First-principles data

When GeSi5N8 (#82) (+2% equibiaxial strain in (001)) is calculated with MACE-MPA-0 (machine-learned potential), the atomic volume is 10.2 Å³/atom.
We ran PET-OMat-S (machine-learned potential) on Cu3Al (#59) (-3% equibiaxial strain in (001)) and found that its atomic volume is 11.9 Å³/atom.
Experiment gives CsSbP2O8 (P-3) a volume of 15.50 Å³/atom (293 K, diffraction). We ran DFT (PBEsol) on CsSbP2O8 (#147) and found that its atomic volume is 15.7 Å³/atom.
We ran PBE+D3(BJ) on Ga2SeS (#160) and found that its atomic volume is 22.9 Å³/atom.
As measured, SiC (R3m) has a volume of 10.34 Å³/atom (diffraction). We ran SCAN on SiC (#194) and found that its atomic volume is 8.3 Å³/atom.
We ran PET-MAD-S 1.6 (machine-learned potential) on AgAuSe (P63/mmc) (remark: doubtful: it relaxed to a cell whose proportions differ from the given one's by over 8%) and found that its atomic volume is 20.9 Å³/atom.
In the lab, CsH (Fm-3m) shows a volume of 32.40 Å³/atom (diffraction). We ran DFT (PBEsol) on CsH (Pm-3m) and found that its atomic volume is 25.8 Å³/atom.
In the lab, ScAg (Pm-3m) shows a volume of 19.86 Å³/atom (diffraction). We ran DFT-LDA on B2 ScAg (Pm-3m) and found that its atomic volume is 18.6 Å³/atom.
We ran DFT (PBEsol) on Mg6S5Se (#156) and found that its atomic volume is 23.1 Å³/atom.
We ran DFT (PBE) on ErFe3Mn3Sn6 (#183) and found that its atomic volume is 17.7 Å³/atom.
When K4MgNi3F12 (#229) is calculated with PBE+U, the atomic volume is 13.4 Å³/atom.
Experimentally, Sr2Si (Pnma) has a volume of 33.35 Å³/atom (diffraction). We ran DFT (PBEsol) on Sr2Si (#62) and found that its atomic volume is 32.1 Å³/atom.
We ran MACE-MPA-0 (machine-learned potential) on Ag3Cu3AlSn (#6) and found that its atomic volume is 16.0 Å³/atom.
When In2GaAl3P6 (#8) is calculated with GFN1-xTB (tight binding), the atomic volume is 23.1 Å³/atom.
When MoCo2 (#227) is calculated with PET-OMat-S (machine-learned potential), the atomic volume is 12.0 Å³/atom.
As measured, Mn3GaN (Pm-3m) has a volume of 11.85 Å³/atom (diffraction). When Mn3GaN (#123) is calculated with DFT (PBEsol) (remark: not the ground state), the atomic volume is 10.5 Å³/atom.
We ran r2SCAN meta-GGA on Hg4SSe3 (#156) and found that its atomic volume is 28.7 Å³/atom.
We ran DFT (PBE) on Sc2AlSb3 (#187) and found that its atomic volume is 25.3 Å³/atom.
When AuCuFe2As2 (P-4m2) is calculated with MACE-MPA-0 (machine-learned potential), the atomic volume is 15.1 Å³/atom.
We ran r2SCAN meta-GGA on BaTaO3 (Pm-3m) and found that its atomic volume is 13.8 Å³/atom.
We ran DFT (PBE) on AlNbO4 (#30) (-2.25% equibiaxial strain in (100)) and found that its atomic volume is 10.1 Å³/atom.
We ran DFT (PBEsol) on PtPdGeSi (#6) (+3% equibiaxial strain in (010)) and found that its atomic volume is 15.6 Å³/atom.
When unstrained SiO2 (P3221) is measured, the volume is 12.55 Å³/atom (diffraction). We ran SevenNet-l3i5 (machine-learned potential) on low quartz (SiO2) (-1% uniaxial strain parallel to [0001]) and found that its atomic volume is 13.3 Å³/atom.
Experimentally, unstrained CuAl (C2/m) has a volume of 14.03 Å³/atom (diffraction). When CuAl (P-6m2) (-0.75% uniaxial strain along [0001]) is calculated with DFT (PBE), the atomic volume is 13.7 Å³/atom.
We ran r2SCAN meta-GGA on InAlN2 (#156) (+1.5% uniaxial strain parallel to [0001]) and found that its atomic volume is 13.0 Å³/atom.
In the lab, Au (Fm-3m) shows a volume of 16.88 Å³/atom (293 K, diffraction). We ran rev-vdW-DF2 on face-centered cubic Au and found that its atomic volume is 17.5 Å³/atom.
We ran DFT (PBE) on Nb4Co2B (Fd-3m) and found that its atomic volume is 14.7 Å³/atom.
In experiments on Si (Fd-3m), the volume is 20.02 Å³/atom (298 K, diffraction). We ran SCAN on hexagonal diamond Si (P63/mmc) and found that its atomic volume is 20.0 Å³/atom.
We ran PET-OMat-S+D3(BJ) (machine-learned potential) on BiSbSe2I2 (Pmn21) (-2.25% biaxial strain in the (010) plane) and found that its atomic volume is 30.3 Å³/atom.
When Ga4PAs3 (#160) is calculated with PET-OMAD-S (machine-learned potential), the atomic volume is 22.0 Å³/atom.
When Ru2CoCu (#47) (+3% equibiaxial strain in (001)) is calculated with DFT (PBEsol) (remark: doubtful), the atomic volume is 12.4 Å³/atom.
When RhPd2 (#12) (-2.25% uniaxial strain parallel to [100]) is calculated with DFT (PBE), the atomic volume is 14.8 Å³/atom.